DFT results

tetragonal EuFe4P2 (P4_2/mnm) / PBE+U / net magnetization: 0.23 μB per atom
trigonal InAl5N6 (P3m1), shear strain of +1.8% between the [0001] and [11-20] directions / HSE06@PBE / calculated direct gap E_g,dir: 2.616 eV
triclinic ReSSe (P-1), under biaxial strain of +2% in the (001) plane / PBE+D3(BJ) / calculated energy gap: 0.88 eV [measured: unstrained ReSSe (alloy, P-1): optical gap 1.39 eV (exciton peak in optical absorption)]
orthorhombic NbRuCuAl (Pmmm) / r2SCAN meta-GGA / enthalpy of formation: -0.29 eV/atom
tetragonal ordered Ge0.9Si0.1 (I-4m2), shear strain of +0.75% between the [100] and [001] directions / PBE+D3(BJ) / total energy per atom referenced to zero strain: 0.246 meV per atom / shearing stress (τ): 0.455 GPa
monoclinic ZrSi5C5Sn (Cm) / PET-OMat-S (machine-learned potential) / enthalpy of formation: 0.12 eV/atom
anatase titanium(IV) oxide (I4_1/amd), (001) in-plane biaxial strain of +2.4%, no out-of-plane cell relaxation / r2SCAN meta-GGA / conduction-band effective mass: 0.67 m_0 [measured: unstrained TiO2 (anatase, I41/amd): electron mass 1 m_e (approximate)]
HfTiGe2Si2 (C2), -1.2% biaxial strain in the (001) plane / WC / calculated energy gap: 0.00 eV
monoclinic YTaS4 (C2/c) / HSE06@PBE / calculated direct gap E_g,dir: 1.683 eV
cubic Mo4GaTe8 (F-43m) / PET-OMat-S (machine-learned potential) / lowest optical-branch frequency at the BZ center (negative for an imaginary mode): 64.98 cm-1
tetragonal ordered Ba0.5Ca0.5SnO3 (P4/mmm) / r2SCAN meta-GGA / density ρ: 6.251 g/cc / ⟨d_NN⟩: 2.204 Å / length of lattice vector a: 5.774 Å / unit-cell parameter c: 4.070 Å / mean Ca-site bond distance (CN = 12): 2.857 Å
monoclinic ordered Ge0.5Si2.5N4 (Pm), under biaxial strain of -3% in the (001) plane / GGA-PBEsol (remark: doubtful) / direction-averaged hole mass m_h (harmonic mean): 1.469 m_0 / total energy per atom referenced to zero strain: 28.05 meV per atom
ScSbSe2Te, sheet / DFT-LDA / enthalpy of formation: -0.79 eV/atom
hexagonal KNi2Hg9 (P6/mmm) / MACE-MPA-0 (machine-learned potential) / enthalpy of formation: 0.03 eV/atom
tetragonal Ruddlesden-Popper Sr3Hf2O7, -2% [110] uniaxial strain / SevenNet-l3i5 (machine-learned potential) / total energy per atom referenced to zero strain: 3.516 meV per atom / longitudinal stress in uniaxial tension (+) or compression (−): -3.760 GPa
Nb (Im-3m) / r2SCAN meta-GGA / volume per atom: 18.0 Å³/atom [measured: volume 18.07 Å³/atom (diffraction)]